Within SevenNet-0 (machine-learned potential), Sr₃AsSb in Pmmn, no. 59 is found to have an incompressibility of 28 GPa.
AlB₄N₅ in I-4m2, no. 119 was studied in PBEsol, where its double refraction (n_e − n_o) equals 0.006.
Within PET-OMat-S (machine-learned potential), Mn₂SnS₄ in Cmmm, no. 65 (remark: without LO-TO splitting) is found to have a maximum zone-center phonon frequency (no LO-TO splitting) of 290 cm^-1.
Within LDA, SiTe₂ in I-42d, no. 122 (remark: doubtful: it relaxed to a cell whose proportions differ from the given one's by over 8%) is found to have an average volume per atom of 30.8 Å³/atom.
P-Ti₃AlC was studied in LDA (remark: without LO-TO splitting), where its maximum zone-center phonon frequency (no LO-TO splitting) equals 727 cm^-1.
NaAgCdGeSe₄ in I-4, no. 82 (uniaxial strain ∥ [100]: +0.5%) was studied in GW (G0W0@HSE06), where its calculated smallest direct gap equals 2.222 eV.
In₂Al₅P₃As₄ in R3m, no. 160 was studied in r2SCAN, where its direction-averaged hole mass m_h (harmonic mean) equals 0.286 m_0.
ScPd₂Mg₂ in P-3m1, no. 164 (lattice fixed to that of ScPd₂In₂) was studied in r2SCAN, where its average nearest-neighbor distance ⟨d_NN⟩ equals 2.741 Å and its mean distance d_avg of the 11 nearest atoms from the Mg site equals 3.022 Å.
Within optB88-vdW, BaSnS2 in Pm is found to have an average electron effective mass of 0.37 m_0.
Within HSE06, Cu₂SnS₃ in Imm2, no. 44 is found to have a calculated energy gap of 0.60 eV.
Cs₂NaInF₆ in Fm-3m, no. 225 was studied in SevenNet-l3i5 (machine-learned potential), where its average volume per atom equals 18.6 Å³/atom. Measurements on Cs2NaInF6 (Fm-3m) find a volume of 17.65 Å³/atom (diffraction).
TiZn2 in P-62m was studied in PBEsol, where its single-crystal elastic constant C44 equals 101.7 GPa, its Poisson's ratio ν_H in the Hill approximation equals 0.256, its longitudinal wave speed c_L in a polycrystal equals 5.591 km/s, its transverse elastic wave velocity in the polycrystal equals 3.204 km/s and its Θ_D (elastic) equals 434.6 K.
As₃AlN₄ in R3m, no. 160 was studied in PBEsol, where its formation energy equals 0.19 eV per atom.
Ca₃NF₃ in P2₁/m, no. 11 was studied in HSE06, where its density ρ equals 2.956 g cm⁻³, its average nearest-neighbor distance ⟨d_NN⟩ equals 2.335 Å, its a equals 6.637 Å, its unit-cell parameter b equals 3.548 Å, its cell length c equals 9.304 Å and its lattice parameter β (conventional cell) equals 101.3 deg.
Within PBEsol, chalcostibite CuSbS₂ in Pnma, no. 62 (biaxial ε_∥ = -2.4%, (100) plane) is found to have a lowest zone-centre optic mode frequency (negative when imaginary) of 30.65 cm^-1, an average lattice thermal conductivity at 300 K of 3.964 W/m-K and a directionally averaged lattice thermal conductivity at 300 K without isotope scattering of 3.983 W/m-K. As measured, unstrained CuSbS2 (Pnma) has a thermal conductivity of 1.5 W/(m K) (300 K).
Within r2SCAN+SOC, Pd₇Cd in Fm-3m, no. 225 is found to have a near-Fermi-level density of states (DOS, window half-width ≈ 0.2 eV) of 1.334 states/eV per atom.
Within HSE06, MgInBr2Cl in P4/mmm (+1% uniaxial strain along [110]) is found to have an average volume per atom of 28.3 Å³/atom.
Within r2SCAN, Zr₂Ir₃Cd₂ in R-3m, no. 166 (uniaxial strain ∥ [1-100]: -2.4%) is found to have an average volume per atom of 18.7 Å³/atom.
Within r2SCAN, ZrTi3S8 in R-3m is found to have a Θ_D (elastic) of 381.0 K.
Si₃GeS₄Se₄ in P1, no. 1 was studied in RPA@r2SCAN, where its E_mix (ref. GeSSe and SiSSe, both Cc) equals -0.739 meV/atom.
Within vdW-DF2, LiCuAl₂Se₄ in I-4, no. 82 is found to have a formation energy of -1.00 eV per atom.
InGaTe₃ in P2₁/m, no. 11 was studied in r2SCAN+D3(BJ) (remark: without LO-TO splitting), where its maximum zone-center phonon frequency (no LO-TO splitting) equals 226 cm^-1.
Within PBEsol, InAl₂PSb₂ in P3m1, no. 156 is found to have an average volume per atom of 27.8 Å³/atom.
Sn2Ge4Se2TeS3 in Cm was studied in MACE-MPA-0 (machine-learned potential), where its G_VRH equals 13.95 GPa, its modulus of elasticity (Hill average) equals 36.37 GPa, its frequency of the highest optical mode at Γ in the computed cell equals 238.0 cm^-1, its Poisson's ratio ν_H in the Hill approximation equals 0.304, its longitudinal wave speed c_L in a polycrystal equals 3.115 km/s and its transverse elastic wave velocity in the polycrystal equals 1.655 km/s.